Formula, Symmetry, System, Method, Remark, Result, measured
Sr4B2O6BrCl, P3m1, -, MACE-MPA-0+D3(BJ) (machine-learned potential), without LO-TO splitting, highest optical phonon frequency at Γ 1214 cm-1, -
FeRh₂Ti₃, P4/mmm, -, optB88-vdW, doubtful: it includes the strain energy of another functional's geometry, ΔEf -0.66 eV atom⁻¹, -
AlGa₂O₇P, Cm, -, SevenNet-0 (machine-learned potential), -, ΔEf -2.29 eV atom⁻¹, -
AlCoZnZr, F4̄3m, -, DFT (PBEsol), -, V/N 14.5 A^3/atom, -
AlHfIr, F4̄3m, -, DFT (PBEsol), -, ΔEf -0.67 eV atom⁻¹, -
Au₂Mn, C2/m, -, HSE06 hybrid DFT, -, magnetic moment 1.46 μB per atom, "Au2Mn (tetragonal, I4/mmm): saturation moment per atom 1.13 μB (in a saturating field, field-induced ferromagnetic state, fields up to 300 kOe, pulsed-field magnetization)"
Ga₂Pt₂Rh, P3̄m1, -, SevenNet-l3i5 (machine-learned potential), -, lowest zone-center optical phonon frequency (negative if imaginary) 72.06 cm-1, -
anticotunnite lithia, -, -2.4% biaxial strain in the (001) plane, rigid-ion Morse (force field), -, E_strain 4.345 meV per atom; average of the two in-plane principal stresses (tension taken as positive) -3.947 GPa, -
HfIr₂TiY, I4̄m2, -, MS-B86bl, -, N(E) within ~0.2 eV of EF 0.893 states/eV per atom, -
N₄Nb₃O₄Ta, Cm, -, AM05, -, conduction-band effective mass 1.39 m_0, -
AlGa₃Ge₄Pt₄, P4̄3m, -1% uniaxial strain along [001], CHGNet 0.3.0 (machine-learned potential), -, "E_strain -0.030 meV per atom; σ (uniaxial, tension positive) 0.065 GPa", -
beta-beryllia, -, -, r2SCAN meta-GGA, -, V/N 7.1 A^3/atom, volume 6.97 Å³/atom (diffraction)
AuPSe4, P-1, -, HSE06+D3(BJ), -, K0 20 GPa, -
PtZn2Al, P63/mmc, -, r²SCAN+SOC, -, N(E) within ~0.2 eV of EF 0.211 states/eV per atom, -
ZnSiN2, R-3m, -, AM05, -, calculated energy gap 2.26 eV, -
AsCa₄ClSSe, I4̄m2, +0.5% uniaxial strain along [100], DFT (PBEsol), -, V/N 24.4 A^3/atom, -
yttrium scandate, P2₁/m, -, DFT (PBEsol), -, ΔEf -3.56 eV atom⁻¹, -
wurtzite gallium(III) phosphide, P6₃mc, +1% biaxial strain in the (11-20) plane, DFT (PBEsol), -, lowest zone-center optical phonon frequency (negative if imaginary) 75.66 cm-1, -
sulphur, C222₁, -0.75% biaxial strain in the (001) plane, r²SCAN+D3(BJ), -, E_strain 0.309 meV per atom; average of the two in-plane principal stresses (tension taken as positive) -0.176 GPa, -
BaCu₂Si₂Sr, P3̄m1, -, HISS, -, calculated energy gap 0.00 eV, -
B3 aluminium phosphide, -, -0.8% biaxial strain in the (111) plane, HSE06 hybrid DFT, -, "calculated direct gap Eg,dir 4.249 eV", unstrained AlP (F-43m): smallest direct gap 3.62 eV
CBiO3, R-3m, -, rVV10, -, ΔEf -1.37 eV atom⁻¹, -
InKO₂, P6₃/mmc, -, DFT-LDA, -, modulus of rigidity (Hill average) 57.37 GPa; polycrystalline Young's modulus (Hill) 146.3 GPa; elastic modulus C11 205.2 GPa; elastic modulus C12 80.94 GPa; elastic modulus C13 55.77 GPa, -
CrFe₂Si, I4/mmm, -, DFT (PBEsol), -, V/N 10.5 A^3/atom, -
Cr₆O, P3̄1m, -, DFT-LDA, without LO-TO splitting, highest optical phonon frequency at Γ 608 cm-1, -
monoclinic nickel diphosphide, -, -1.5% biaxial strain in the (010) plane, PET-OMat-S (machine-learned potential), -, E_strain 4.922 meV per atom; average of the two in-plane principal stresses (tension taken as positive) -3.639 GPa, -
Ag₃AuSn₂, P3̄m1, on the lattice of Pd3AuSn2, HISS, -, N(E) within ~0.2 eV of EF 0.277 states/eV per atom, -
Rb6OTe2, P-3m1, -, SevenNet-l3i5 (machine-learned potential), -, elastic modulus C44 5.84 GPa; isotropic Poisson ratio (VRH) 0.311; vL (polycrystal) 2.603 km s⁻¹; transverse acoustic velocity vT in polycrystalline form 1.362 km s⁻¹; Debye temperature from elastic constants 134.4 K, -
molybdenum, -, -0.5% uniaxial strain along [110], spline MEAM (force field), -, V/N 15.9 A^3/atom, unstrained Mo (Im-3m): volume 15.59 Å³/atom (diffraction)
CuPSe, Pmn21, -, r2SCAN meta-GGA, -, V/N 17.7 A^3/atom, -
Ir₂O₆Sr, P3̄1m, +3.6% shear strain between [11-20] and [1-100], DFT (PBEsol), "doubtful: the cells may be in different spin or electronic states, so their differences needn't come from the stated change; without LO-TO splitting", highest optical phonon frequency at Γ 644 cm-1, -
GeSbZr, P4/nmm, -, HSE06 hybrid DFT, -, N(E) within ~0.4 eV of EF 0.275 states/eV per atom; Γ-point frequency of the computational cell's topmost phonon branch 217.4 cm-1, -